Simulation summary

Crystal & Space group & System & expt. & Theory & Computed energy gap [eV] \\
\hline
ZrS3 & No. 11 & -1% uniaxial strain along [100] & unstrained ZrS3 (monoclinic, P21/m): optical gap = 2.17 eV (single crystal, optical transmission) & revM11 & 7.04 \\
YAlO3 perovskite & - & -2.4% biaxial strain in the (001) plane & - & HISS & 7.97 \\
half-Heusler ZrRhBi & - & -1% biaxial strain in the (001) plane & - & RS-DDH & 1.22 \\
Zr4Cr & No. 166 & - & - & GGA-PBEsol & 0.00 \\
Ag2GeTe3 & No. 8 & - & Ag2GeTe3 (phase not stated): band gap = 0.25 eV (existence of the compound disputed) & HSE & 0.00 \\
Ca2TiPbO6 & Fm-3m & - & - & mBEEF & 2.46 \\
ordered BiSeI0.5Br0.5 & No. 6 & - & - & HSE06+D3 & 1.90 \\
VMo3N4 & No. 187 & +3.6% shear strain between [0001] and [1-100] & - & HSE & 0.00 \\
CaTlSeI & No. 160 & - & - & HISS & 2.91 \\
TeO2 & No. 135 & - & TeO2 (P43212): band gap = 3.69 eV (powder, 295 K, diffuse reflectance) & DD-r2SCANH & 5.64 \\
WOCl4 & No. 2 & - & - & DD-r2SCANH & 4.19 \\
Ba2Cu3AgO4 & No. 12 & at 1.5 GPa & - & r²SCAN & 1.90 \\
Sc2Mn2Ni3Ru & Fmmm & - & - & HSE & 0.00 \\
BaNbAuAs2 & No. 119 & on the lattice of BaNbNiAs2 & - & HSE & 0.00 \\
Ca2CuN2 & No. 139 & - & - & OFR2 & 0.00 \\
Zr8Fe3Ni & P422 & - & - & HSE & 0.00 \\